HSE06 gives SrTh2O2N2 (space group R-3m) a theoretical E_gap of 2.83 eV. HSE06 gives CsLiSO3·2H2O (space group Cm) a theoretical E_gap of 5.90 eV. HSE06 gives SrAlSiH (space group P3m1) a theoretical E_gap of 1.14 eV. When it is measured, the optical gap is 0.63 eV (at an unstated temperature, by optical absorption). HSE06 gives Ra2BaUO6 (space group P2_1/c) a theoretical E_gap of 4.02 eV. HSE06 gives ScMgRhPb (space group F-43m) a theoretical E_gap of 0.26 eV. HSE06 gives PdTeBr (space group P2_1/m) a theoretical E_gap of 0.00 eV. DD-r2SCANH with spin-orbit coupling predicts that CsInBr3 (space group I4/m) has a theoretical E_gap of 1.82 eV. HSE06 predicts that Rb2LiAuI6 (space group I4/mmm) has a theoretical E_gap of 1.17 eV. HSE06 gives SrRu4Sb12 (space group Im-3) a theoretical E_gap of 0.00 eV. Measurements on it find a band gap of 0 eV (a metal, no gap). PBE predicts that CaNiSb (space group Pnma) has a theoretical E_gap of 0.00 eV. HSE06 predicts that anti-La2O3-type Mg3Sb2 has a theoretical E_gap of 0.60 eV. Measurements on it find a band gap of 0.82 eV (0 K). HSE06 predicts that thulium(III) sulfide (space group Pnma) (remark: 4f levels left out) has a theoretical E_gap of 1.40 eV. Measurements on Tm2S3 (cubic) find a band gap of 2.43 eV. r2SCAN predicts that Na2AuGe (space group P6_3/mmc) has a theoretical E_gap of 0.00 eV. HSE06 gives Na3Mg2SbO6 (space group C2/m) a theoretical E_gap of 5.14 eV. r2SCAN predicts that Mn6Co11Ga15 (space group R-3m) has a theoretical E_gap of 0.00 eV. r2SCAN gives HfTaGe (space group P4/nmm) a theoretical E_gap of 0.00 eV. HSE06 predicts that lithium indium diselenide (space group P-3m1) has a theoretical E_gap of 1.96 eV. Measurements on LiInSe2 (Pna21) find a band gap of 2.83 eV (298 K). HSE06 with spin-orbit coupling gives TlLuS2 (space group R-3m) a theoretical E_gap of 1.57 eV. HSE06 predicts that zinc nitride (space group Pn-3m) has a theoretical E_gap of 0.13 eV. When Zn3N2 (cubic anti-bixbyite, Ia-3) is measured, the band gap is 1.15 eV (film, optical transmittance and reflectance). HSEsol gives Cu4TiS4 (space group I-42m) a theoretical E_gap of 1.86 eV. HSE06 gives CaAl2Si2-type BaCd2As2 (space group P-3m1) a theoretical E_gap of 0.98 eV. When it is measured, the band gap is 0.73 eV (powder, photoluminescence). PBEsol gives Ba2Ni2O5 (space group Fdd2) a theoretical E_gap of 0.38 eV. r2SCAN+rVV10 gives AuInSe2 (space group Pccm) a theoretical E_gap of 1.30 eV. HSE06 predicts that CsAg2AuTe2 (space group P-1) has a theoretical E_gap of 1.43 eV. r2SCAN0 predicts that lithium hexafluorophosphate (space group R-3) has a theoretical E_gap of 12.50 eV. HSE06 gives TmScTeS2 (space group Pmmn) (remark: 4f levels left out) a theoretical E_gap of 2.00 eV. GW (G0W0@r2SCAN) gives tungsten diselenide (space group P-6m2) (start: r²SCAN) a theoretical E_gap of 1.86 eV. Experimentally, WSe2 (P-6m2) has an optical gap of 1.74 eV (film, 1 layer, 12 K, micro-photoluminescence). HSE06 gives RbPdH (space group Cmcm) a theoretical E_gap of 1.79 eV. HSE06 predicts that CuB2AsS2 (space group I-4m2) has a theoretical E_gap of 1.05 eV. HSE06 predicts that Na2H(BH4) (space group Pc) has a theoretical E_gap of 5.29 eV. DD-r2SCANH with spin-orbit coupling gives barium magnesium carbonate (space group P6_3/m) a theoretical E_gap of 8.50 eV. r2SCAN gives K5Ni2O6 (space group C2/m) a theoretical E_gap of 0.08 eV.